| crystal | space group | case | functional | calculated band-gap energy [eV] | observed |
|---|---|---|---|---|---|
| Mg2KInS4 | I-42m, no. 121 | on the lattice of Mg2AgInS4 | HSE06 | 3.8 | - |
| Ti2Rh2Co3Ni | Fmmm, no. 69 | +1.2% uniaxial strain along [001] | HISS | 0.0 | - |
| Cu2GaPSe4 | I-42m | on the lattice of Cu2GaAsSe4 | r2SCAN+rVV10 | 0.0 | - |
| Ni3V2O8 | P-1 | - | AM05 | 0.0 | Ni3V2O8 (Kagome staircase, commensurate antiferromagnetic state, Cmce): band gap = 2.35 eV (single crystal, 1.6 K, optical absorption) |
| ScAuS2 | P3m1, no. 156 | - | HSE06 | 2.3 | - |
| Sc2NiPd | P4/mmm, no. 123 | - | rMS-RPBEl | 0.0 | - |
| ZnLi2SiS4 | Pmn21, no. 31 | - | HSE06 | 4.1 | ZnLi2SiS4 (orthorhombic): band gap = 3.9 eV |
| La3Sb2S | P-3m1 | - | HISS | 0.0 | - |
| radium sulfide (RaS) | Fm-3m, no. 225 | - | HISS+SOC | 3.5 | - |
| L12 CrPd3 | - | - | HSE03 | 0.0 | - |
| Li3Ga3SSe5 | Cm, no. 8 | - | BEEF-vdW | 0.0 | - |
| MgVGe | P4/nmm, no. 129 | - | HSE06 | 0.0 | - |
| HgHfN2 | R-3m | - | PBE0-1/3 | 2.8 | - |
| PtPd | I41/amd, no. 141 | - | PBEsol | 0.0 | - |
| CuAu-ordered GaAlAs2 | P-4m2 | - | GLLB-SC | 1.8 | - |
| InGa3As4 | Pm | - | GW (G₀W₀@r2SCAN) | 0.8 | In0.25Ga0.75As (alloy, F-43m): band gap = 1.18 eV (film, strained on GaAs, optical measurement) |